cubic Cs2CuIrI6 (Fm-3m, No. 225) / MACE-MPA-0 (machine-learned potential) (remark: without LO-TO splitting) / highest phonon wavenumber at q = 0 (without LO–TO splitting) 132 1/cm
monoclinic ordered Al0.75Ga0.25O (C2, No. 5), +1% equibiaxial strain in (001) / PET-OMat-S (machine-learned potential) / strain energy 2.380 meV/atom / average in-plane stress (σ_xx + σ_yy)/2 (tensile > 0) 2.835 GPa
Hf2ZrS4Se2 (P-3m1) / MGGAC / electron band mass 0.54 m_0
calcium oxide, -2.4% equibiaxial strain in (110) / PBEsol / atomic volume 13.2 Å³/atom [measured: unstrained CaO (Fm-3m): volume 13.92 Å³/atom (298 K, diffraction)]
FeGaO3 (P63/mmc) / PBEsol / formation enthalpy -1.47 eV per atom
trigonal ZrTiVN3 (P-3m1, No. 164), P-3m1 ordering, 0% unlike pairs / PBEsol / atomic volume 9.9 Å³/atom
tetragonal CdHgZn2S4 (I-42m, No. 121) / r2SCAN / harmonic mean of the directional hole effective masses 0.325 m_0
orthorhombic LaYCu4Si4 (Cmmm, No. 65) / HSE06 / electronic density of states near the Fermi level (within about 0.2 eV) 0.203 states/eV per atom
RbLi2BrCl2 (Immm), -0.8% uniaxial strain along [010] / r²SCAN+rVV10 / atomic volume 23.8 Å³/atom
rhombohedral SrCaS2O8 (R-3, No. 148), [0001] axis strained uniaxially by +1.6% / MVS / electron band mass 0.50 m_0
tetragonal MnRu4Pb3 (I4/mmm, No. 139) / AM05 / total magnetic moment per atom 0.00 Bohr magnetons per atom
orthorhombic Zr2Ru3CoSi2Ge (Amm2, No. 38) / PET-OMat-S (machine-learned potential) / frequency of the lowest Γ-point optical mode (negative values denote imaginary frequencies) 93.23 1/cm